Compound & Symmetry & Case & Theory & Calculated bandgap energy [eV] & measured \\
\hline
rocksalt scandium nitride & Fm-3m & - & B3LYP & 1.4 & band gap 0.9 eV \\
sphene (calcium titanium silicate) & C2/c & - & PBE0 & 5.5 & - \\
CdI2-type germanium diiodide & P-3m1 & geometry optimized at the r²SCAN+rVV10 level & PBEsol with ACBN0's U's & 2.6 & band gap 2.59 eV (optical measurement) \\
La$_{2}$O$_{2}$Te (lanthanum oxytelluride) & I4/mmm & - & PBE0 & 3.4 & - \\
YbPO4 & I41/amd & - & revTPSS & 0.0 & - \\
Cs$_{3}$Bi$_{2}$Br$_{9}$ (cesium bismuth bromide) & P-3m1 & geometry optimized at the r²SCAN+rVV10 level & G₀W₀@r²SCAN, plus r²SCAN's shift by spin-orbit coupling & 3.2 & optical gap 2.84 eV (spectroscopic ellipsometry) \\
KAg$_{11}$V$_{4}$O$_{16}$ & Pbca & - & r²SCANh & 2.0 & - \\
Ba$_{2}$B$_{10}$O$_{17}$ & P-1 & r²SCAN-relaxed geometry & r²SCANh & 7.4 & - \\